Computed values

When Pd6InSb [P-6m2] is calculated with HSE06 hybrid DFT, the E_f is -0.61 eV per atom.

We ran SevenNet-l3i5 (machine-learned potential) on S_Sn^{0} (site 2 of 2) in Ta2Sn2S7Se [P3m1] (48-atom supercell, elemental reference states) (remark: doubtful: it includes the strain energy of another functional's geometry) and found that its ΔE_f is 3.25 eV.

When Ti2TaNbMo12 [I4/mmm] is calculated with r2SCAN meta-GGA, the E_f is -0.11 eV per atom.

We ran DFT (PBEsol) on the (100) surface of YNi2B2C [I4/mmm] (5.3 Å film) and found that its E_vac − E_F is 4.13 eV.

We ran GW (G₀W₀@PBE) on GaAlS3 [Pnma] and found that its calculated max. energy gap near E_F is 4.069 eV and its calculated energy gap between occupied and unoccupied states is 4.069 eV.

We ran HSE06 hybrid DFT on Ge2Si7C [R3m] and found that its mean density of states in a window of roughly ±0.2 eV centred on E_F is 0.019 states/eV per atom.

When a (11-20)-oriented surface of potassium lanthanum sulfide (KLaS2) [R-3m] (8.5 Å slab) is calculated with PET-MAD-S 1.6 (machine-learned potential), the E_surf is 0.73 J m⁻².

We ran HSE06 hybrid DFT on O_N in Al2NP [Pmc21] (1 in every 16 substituted) and found that its calculated max. energy gap near E_F is 1.230 eV and its calculated energy gap between occupied and unoccupied states is 0.000 eV.

When N_i^{0} in Ag2Cu [P4/mmm] (in the silver-rich limit, using a cell of 24 atoms) is calculated with DFT (PBEsol), the ΔE_f is 1.84 eV.

We ran LMBJ on Sb_Zr in reidite (zirconium orthosilicate) (1 in every 4 substituted) and found that its net spin magnetisation per cell is 1 μB and its highest spin moment of any atom is 0.344 μB.

We ran PET-OMAD-S (machine-learned potential) on the (11-20) surface of RbGaSbH [P3m1] (4.4 Å film) and found that its E_surf is 0.37 J m⁻².

When IrGa4Al [I4/mcm] is calculated with OFR2, the mean atomic volume is 16.3 Å^3/atom.

When a neutral O vacancy (2-fold site) in BaCa2As2O8 [R-3] (26-atom cell) is calculated with DD-RSH-CAM, the calculated max. energy gap near E_F is 5.918 eV and the calculated energy gap between occupied and unoccupied states is 5.918 eV.

When Pd4Au3Sn2 (010) [C2/m] (6.2 Å slab) is calculated with HISS (remark: doubtful: it includes the strain energy of another functional's geometry), the E_surf is 1.13 J m⁻².

We ran TPSS on In4Al2P3SbAs2 [R3] (remark: doubtful: it includes the strain energy of another functional's geometry) and found that its formation energy referenced to the R3 phases of In4Al2P3As3 and In4Al2P3Sb3 is 5.359 meV/atom.

When alpha-dimagnesium tricarbide (001) (7.4 Å slab) is calculated with HISS (remark: doubtful: it includes the strain energy of another functional's geometry), the E_surf is 1.11 J m⁻².

When RbPS3 (110) [Immm] (5.4 Å slab) is calculated with r2SCAN+D3(BJ), the calculated minimum vertical band gap is 2.394 eV.

When Ti_Al (site 2 of 2) in calcium monoaluminate (CaAl2O4) [P21/m] (1 in every 16 substituted) is calculated with HISS, the calculated energy gap between occupied and unoccupied states is 4.319 eV, the net spin magnetisation per cell is 1 μB and the highest spin moment of any atom is 0.738 μB.

When A-site-ordered spinel CuInCr4S8 is calculated with DFT-LDA, the mean density of states in a window of roughly ±0.4 eV centred on E_F is 0.268 states/eV per atom, the electron spin polarization in an energy window around E_F is 72.82 % and the highest spin moment of any atom is 2.765 μB. As measured, it has an ordered moment of 2.54 μB (A-site ordered spinel (breathing pyrochlore), for Cr, 2 K, powder neutron diffraction).

We ran DFT (PBEsol) on Sc3Ru2Au (101) [P4/mmm] (12.3 Å slab) and found that its E_vac − E_F is 3.44 eV.

When the (010) surface of MnPt5Ni6 [Cmmm] (16.8 Å film) is calculated with r2SCAN meta-GGA, the mean density of states in a window of roughly ±0.2 eV centred on E_F is 1.008 states/eV per atom, the electron spin polarization in an energy window around E_F is -60.09 % and the highest spin moment of any atom is 3.862 μB.

When Ti4CrAlC2 [P-6m2] is calculated with DFT (PBEsol), the E_f is -0.51 eV per atom.

We ran HSEsol on Y3GaSe2 (010) [Immm] (14.4 Å slab) and found that its E_vac − E_F is 3.45 eV.

When Al_Tl in Sr2TlSbO6 [R-3] (1 in every 4 substituted) is calculated with PET-OMAD-S (machine-learned potential), the substitutional energy is -5.70 eV.

When Sb_Se in a sheet of Ga4TeSeS2 (1 in every 4 substituted) is calculated with r2SCAN+D4 (remark: doubtful), the ionization energy is 5.60 eV.

We ran DFT (PBEsol) on K2VBr6 (001) [C2/m] (11.8 Å slab) and found that its E_vac − E_F is 5.43 eV.

We ran r2SCAN meta-GGA on HfTa2N [P4/nmm] and found that its calculated VBM–CBM gap is 0.00 eV.

We ran mBEEF on a neutral S vacancy in V2S [P4/nmm] (24-atom cell, V-rich) (remark: doubtful: it includes the strain energy of another functional's geometry) and found that its ΔE_f is 0.48 eV.

When ScCoCuIn [F-43m] is calculated with r2SCAN meta-GGA (remark: doubtful), the magnetic moment is 0.40 μ_B/atom.

When Rh substituting for Co in VCo3 [Pm-3m] (1 in 24) is calculated with DFT (PBEsol), the substitutional energy is -0.04 eV.

When Ag_Ta (3-fold site) in ε-tantalum mononitride [P-62m] (11.1% Ag substitution) is calculated with r2SCAN meta-GGA, the lattice parameter a is 5.245 Å, the length of lattice vector c is 2.893 Å, the avg. dopant–NN distance (3 neighbors) is 2.217 Å and the ΔV/V (per-atom volumes) is 1.139 %.

We ran DFT-LDA on a 2D sheet of ordered In0.25Ga0.75Se [P2/m] (2-layer-thick film) and found that its conduction band minimum below the vacuum level is 4.52 eV.